Computed values

When Fr2SiF6 (Fm-3m) is calculated with HSE06, the volume is 21.7 Å³ per atom.

When GePbS2 (R-3m) is calculated with r2SCAN, the volume is 23.1 Å³ per atom.

We ran r2SCAN on BaO3Te (R3m) and found that its volume is 17.4 Å³ per atom. When BaO3Te (P21/m) is measured, the volume is 18.76 Å³/atom (diffraction).

When Ag3O4 (P2_1/c) is calculated with r2SCAN, the volume is 13.1 Å³ per atom. When it is measured, the volume is 12.84 Å³/atom (diffraction).

We ran r2SCAN+rVV10 on AgGaHgSe3 (C2) and found that its volume is 25.6 Å³ per atom.

We ran r2SCAN+rVV10 on SrI2 (Pnma) and found that its volume is 45.9 Å³ per atom. As measured, SrI2 (Pnma) has a volume of 42.38 Å³/atom (diffraction).

When MgS8Sc6 (R3m) is calculated with r2SCAN, the volume is 18.8 Å³ per atom.

We ran r2SCAN on Li3PS4 (Pna2_1) and found that its volume is 20.3 Å³ per atom.